Computed values

Mg(BF4)F(110) in C2/c, monoclinic by r2SCAN+rVV10 -> ionization potential 10.82 eV
Ga2GeSe4 in P21, (001) surface by r2SCAN+rVV10 -> ionization potential 5.66 eV
KInO2 in Pna21, (100) surface by r²SCAN -> ionization potential 4.49 eV
RbTaF6(11-20) in R-3, rhombohedral by r²SCAN -> ionization potential 10.12 eV
orthorhombic SnS(100) in Pnma, orthorhombic by r2SCAN+rVV10 -> ionization potential 4.60 eV [experiment: ionisation energy 4.71 eV (single crystal, (100) face, XPS valence band edge and secondary electron cutoff)]
MgHgSi2O6(010) in C2/c, monoclinic by r²SCAN -> ionization potential 7.14 eV
Na5IO6 in C2/m, (010) surface by r²SCAN -> ionization potential 4.37 eV
BeS(010) in Cc, monoclinic by r²SCAN -> ionization potential 6.09 eV
ZnSi3C2N2(010) in Pmn21, orthorhombic by r²SCAN -> ionization potential 4.38 eV
LuY2CuO6(1-10) in P-1, triclinic by r²SCAN -> ionization potential 6.01 eV
β-SeO2(110) by r2SCAN+rVV10 -> ionization potential 7.78 eV
VO(AsO4) in P42/mbc, (201) surface by r2SCAN+rVV10 -> ionization potential 8.64 eV
MgNb2O6(0001) in P-3, trigonal by r²SCAN -> ionization potential 8.74 eV
Ni(BF4)F in Pnma, (011) surface by r2SCAN+U+rVV10 -> ionization potential 9.43 eV
Cs6Pd3C4(11-20) in R-3, rhombohedral by r²SCAN -> ionization potential 1.05 eV
Au3VTe4(100) in P-43m, cubic by r2SCAN+rVV10 -> ionization potential 4.39 eV
HgMoO4 in C2/c, (111) surface by r2SCAN+U -> ionization potential 7.68 eV
Rb4SiO4 in I-4, (110) surface by r²SCAN -> ionization potential 3.57 eV
BaSrO2(10-14) in R-3m, rhombohedral by r²SCAN -> ionization potential 3.50 eV
BeScB3O7(110) in C2221, orthorhombic by r²SCAN -> ionization potential 6.62 eV
MgCdTeSe(11-20) in R3m, rhombohedral by r2SCAN+rVV10 -> ionization potential 5.66 eV
BaPb4Bi5Cu5O10Se5(001) in P4/n, tetragonal by r2SCAN+rVV10 -> ionization potential 2.05 eV
matlockite PbClF(001) by r2SCAN+rVV10 -> ionization potential 7.58 eV
WO3(01-12) in R3c, rhombohedral by r²SCAN -> ionization potential 8.02 eV